- BaKPSe<sub>4</sub> (space group Pnma): r²SCAN+rVV10 principal EFG component V<sub>zz</sub> at the K site 1.31 ×10²¹ V/m², EFG asymmetry parameter η at the K site 0.64, K quadrupolar coupling magnitude 1.91 MHz, highest K NQR frequency 1.02 MHz, principal EFG component V<sub>zz</sub> at the Ba site -5.97 ×10²¹ V/m², EFG asymmetry parameter η at the Ba site 0.42
- Ca5Zn4Ge (space group P4/mmm): r2SCAN meta-GGA absorption cross section per unit volume of a small sphere in water from 400 to 700 nm 32 μm²/μm³, absorption cross section per unit volume of a small sphere in water from 700 to 1350 nm 6.1 μm²/μm³
- AuNdSb (space group P6<sub>3</sub>/mmc): r2SCAN meta-GGA cell volume per atom 25.9 Å^3/atom; vs experiment: volume 24.94 Å³/atom (295 K, diffraction)
- Y<sub>4</sub>N<sub>3</sub> (space group R-3m): r²SCAN+rVV10 elastic modulus c<sub>11</sub> 258 GPa, elastic modulus c<sub>12</sub> 67.8 GPa, elastic modulus c<sub>13</sub> 48.3 GPa, elastic modulus c<sub>33</sub> 215 GPa, elastic modulus c<sub>44</sub> 36.8 GPa, elastic modulus c<sub>14</sub> 6.3 GPa
- SnZrSe<sub>3</sub>S (space group Pmn2<sub>1</sub>): r²SCAN+rVV10 elastic modulus c<sub>44</sub> 6.9 GPa, elastic modulus c<sub>55</sub> 8.6 GPa, elastic modulus c<sub>66</sub> 29.9 GPa
- Ti5Mn4 (space group P-3m1): r2SCAN meta-GGA Ti–Mn nearest-neighbor distance 2.54 Å
- C<sub>11</sub>H<sub>7</sub>Br<sub>2</sub>N<sub>5</sub>O<sub>6</sub> (space group P-1): r²SCAN+rVV10 shifted to the HSE06 gap calculated offset of the absorption onset above the band gap 0.11 eV, photon energy at which the direct absorption coefficient reaches 10 μm⁻¹ 3.68 eV, coefficient of direct absorption for 589 nm light 0.00 per μm, maximum theoretical PV efficiency for a 0.5-micrometer-thick absorber (direct absorption only) 9.5 %
- CuIr2O6 (space group P321): r²SCAN+U Fermi-level density of states 0.58 per eV per atom
- TbCuB5O10 (space group Ibam): r2SCAN meta-GGA density of states effective mass for electrons 17 m_0, conduction band effective density of states N<sub>c</sub> at 300 K 1.8e+21 per cm³, energy separation to the next conduction band of the same spin 0.00 eV, ΔE from CBM to opposite-spin CBM 3.19 eV, hole effective mass m<sub>h</sub>* 8.0 m_0, hole DOS effective mass 4.3 m_0
- ordered TiGa<sub>0.5</sub>Al<sub>2.5</sub> (space group Pbam): r2SCAN meta-GGA K<sub>0</sub> 116 GPa
- Sr<sub>2</sub>IO<sub>5</sub> (space group C2): r2SCAN meta-GGA magnetization M 0.00 μB per atom
- Sr2Au (space group Cmc21): r2SCAN meta-GGA unscreened Drude plasma energy 2.97 eV, lowest of the three principal unscreened plasma energies 2.67 eV, lowest bulk plasmon energy 3.68 eV, transparency bandwidth above the plasmon resonance 0.00 eV, localized surface plasmon resonance quality factor −ε<sub>1</sub>/ε<sub>2</sub> at 633 nm 0.99, solar-weighted absorptance of an optically thick sample 37 %
- CuRuLa<sub>4</sub> (space group C2/c): r2SCAN meta-GGA λ at the reflectance dip 410 nm, reflectivity at the dip wavelength 45 %
- Al<sub>2</sub>PtLi<sub>2</sub> (space group R-3m): r2SCAN meta-GGA Fermi-level DOS projected onto Pt 5d orbitals (per eV per Pt atom) 0.17, Fermi-level DOS projected onto Al 3p orbitals (per eV per Al atom) 0.39
- BaFe<sub>2</sub>Nb<sub>2</sub>P<sub>6</sub>O<sub>24</sub> (space group R3): r²SCAN+U electron band mass 37.00 m_0
- Pt<sub>3</sub>CuNa<sub>4</sub>O<sub>8</sub> (space group C2/m): r2SCAN meta-GGA ΔE<sub>hull</sub> 43 meV per atom, cohesive energy E<sub>c</sub> 4.13 eV atom⁻¹, volumetric mass density 7.62 g cm⁻³, SOC-corrected formation energy -1.145 eV atom⁻¹, atomisation energy per atom including spin-orbit effects 4.04 eV atom⁻¹
- CuPt<sub>3</sub>La<sub>4</sub> (space group Pmm2): r2SCAN meta-GGA CIE 1976 lightness 71, CIELAB a* 2, CIELAB b* -1, metric chroma C*<sub>ab</sub> 2
- PtRbSi (space group Cmce): r2SCAN meta-GGA plasma energy 3.18 eV, square root of the mean-square Fermi velocity 7.19 ×10⁵ m/s, interconnect figure of merit ρλ 36.1 ×10⁻¹⁶ Ω m², lowest free-carrier plasma energy 0.49 eV, maximum plasma frequency 3.94 eV, resistivity–mean free path product along the best axis 23.7 ×10⁻¹⁶ Ω m²
- Ca2ZrTaN4 (space group P2/m): r2SCAN meta-GGA principal EFG component V<sub>zz</sub> at the Zr site 2.74 ×10²¹ V/m², EFG asymmetry parameter η at the Zr site 0.01, Zr quadrupolar coupling magnitude 11.7 MHz, highest Zr NQR frequency 3.50 MHz, principal EFG component V<sub>zz</sub> at the Ta site -8.32 ×10²¹ V/m², EFG asymmetry parameter η at the Ta site 0.05
- ZnNi<sub>3</sub>B (space group Pmma): r2SCAN meta-GGA bulk resistivity times mean free path along the axis where the product is largest 19.6 ×10⁻¹⁶ Ω m²
- Cs2PbMgBr6 (space group Fm-3m): r²SCAN shifted to the HSE06 gap+SOC photon energy at which the direct absorption coefficient reaches 10 μm⁻¹ 3.83 eV, coefficient of direct absorption for 589 nm light 0.00 per μm, maximum theoretical PV efficiency for a 0.5-micrometer-thick absorber (direct absorption only) 0.4 %
- PtNi<sub>2</sub>Fe<sub>5</sub> (space group I4/mmm): r2SCAN meta-GGA bulk resistivity times mean free path along the axis where the product is largest 12.9 ×10⁻¹⁶ Ω m², current spin polarization 54 %
- AuLaBa<sub>2</sub> (space group P4mm): r2SCAN meta-GGA site-projected magnetic moment of La 0.10 Bohr magnetons
- PdCu<sub>2</sub>SiTe<sub>4</sub> (space group I-42m): r²SCAN+rVV10 DOS-weighted average of E − E<sub>F</sub> over occupied Te 5s states -11.81 eV, n(Te 5p) per atom summed over filled states 4.4, DOS-weighted average of E − E<sub>F</sub> over occupied Te 5p states -3.45 eV
- PtCs<sub>2</sub>BrCl<sub>5</sub> (space group I4mm): r²SCAN+rVV10 B/G 1.75, longitudinal sound velocity 2.50 km/s, transverse acoustic velocity 1.43 km/s, average elastic wave velocity v<sub>m</sub> 1.58 km/s, Debye temperature θ<sub>D</sub> 152 K, minimum lattice thermal conductivity κ<sub>min</sub> 0.31 W m⁻¹ K⁻¹
- La3Mg3Al8 (space group Immm): r2SCAN meta-GGA absorption cross section per unit volume of a small sphere in water from 400 to 700 nm 12 μm²/μm³, absorption cross section per unit volume of a small sphere in water from 700 to 1350 nm 4.1 μm²/μm³
- Rh<sub>3</sub>S<sub>4</sub> (space group Fd-3m): r2SCAN meta-GGA CIE 1976 lightness 74, CIELAB a* -3, CIELAB b* 0.00, metric chroma C*<sub>ab</sub> 3
- RhCoLaGe<sub>2</sub> (space group I-4m2): r2SCAN meta-GGA Ge quadrupolar coupling magnitude 39.0 MHz, highest Ge NQR frequency 6.40 MHz
- Co<sub>2</sub>CaSiB (space group I4mm): r2SCAN meta-GGA (remark: metallic, and in good metals electrons carry most of the heat) B/G 1.20, longitudinal sound velocity 6.18 km/s, transverse acoustic velocity 3.88 km/s, average elastic wave velocity v<sub>m</sub> 4.27 km/s, Debye temperature θ<sub>D</sub> 532 K, minimum lattice thermal conductivity κ<sub>min</sub> 1.4 W m⁻¹ K⁻¹
- Pd<sub>7</sub>La<sub>3</sub>P<sub>4</sub> (space group C2/m): r2SCAN meta-GGA reflectivity (450 nm) 45 %, reflectivity (550 nm) 46 %, reflectivity (633 nm) 47 %, reflectivity (650 nm) 47 %
- Al<sub>4</sub>PdRu<sub>3</sub> (space group Pmmm): r2SCAN meta-GGA elastic modulus c<sub>11</sub> 345 GPa, elastic modulus c<sub>12</sub> 141 GPa, elastic modulus c<sub>13</sub> 134 GPa, elastic modulus c<sub>22</sub> 366 GPa, elastic modulus c<sub>23</sub> 130 GPa, elastic modulus c<sub>33</sub> 360 GPa
- C6H18FeHgN4Sb2Se5 (space group P-1): r²SCAN+rVV10 magnetization M 0.00 μB per atom